| crystal | symmetry | system | functional | mean atomic volume [Å3/atom] | measured |
|---|---|---|---|---|---|
| 3R-moly disulfide | R3m | +2% uniaxial strain along [1-100] | LDA+SOC | 17 | unstrained MoS2 (R3m): volume = 17.73 Å³/atom (diffraction) |